DFT results

r2SCAN meta-GGA predicts that RuCoNi (P3m1) has a cell volume per atom of 11.9 Å3/atom.
rev-vdW-DF2 gives ScSiSe3 (R-3) a cell volume per atom of 24.3 Å3/atom.
HSE06+D3(BJ) predicts that CuIO (Pna2₁) has a cell volume per atom of 24.1 Å3/atom.
GFN1-xTB (tight binding) gives NbS2 (P-6m2) (remark: doubtful: it relaxed to a cell whose proportions differ from the given one's by over 8%) a cell volume per atom of 15.7 Å3/atom.
DFT (PBEsol) gives GeTiZr (P6̄2m) (at p = 10 GPa) a cell volume per atom of 17.0 Å3/atom.
MACE-MPA-0 (machine-learned potential) predicts that PbTi₅ (Cmmm) (remark: doubtful: it relaxed to a cell whose proportions differ from the given one's by over 8%) has a cell volume per atom of 18.3 Å3/atom.
HSE06+D3 predicts that WS₂ (tungsten disulphide) (P6̄m2) has a cell volume per atom of 18.4 Å3/atom. In the lab, WS2 (R3m) shows a volume of 17.74 Å³/atom (diffraction).
r2SCAN meta-GGA predicts that Hf₃Si₄Ta₄Ti (Amm2) (under biaxial strain of -2% in the (001) plane) has a cell volume per atom of 16.3 Å3/atom.
MACE-MPA-0 (machine-learned potential) gives Cu₄Pb₄SSe₄Te (P1̄) (under biaxial strain of +2.4% in the (100) plane) a cell volume per atom of 24.8 Å3/atom.
DFT (PBEsol) gives ZrV2N (Cmmm) (at 15 GPa) a cell volume per atom of 12.2 Å3/atom.
PET-MAD-S 1.6+D3(BJ) (machine-learned potential) predicts that C4H6Cl10Sn4 (P-1) has a cell volume per atom of 20.7 Å3/atom.
r2SCAN meta-GGA gives Sn₂YZn (P4/nmm) (+1.2% uniaxial strain parallel to [100]) a cell volume per atom of 23.4 Å3/atom.